{"compound": "V2O3(SO4)2", "space_group": "P2_1/c", "method": "DFT (r2SCAN)", "V/N [Å^3/atom]": 13.7, "experiment": "volume 13.47 Å³/atom (diffraction)"}
{"compound": "Pd4Cu5Au", "space_group": "P4/mmm", "method": "DFT (r2SCAN)", "real part of the dielectric constant at a wavelength of 633 nm": -9.5, "imaginary part of the relative permittivity at 633 nm": 18}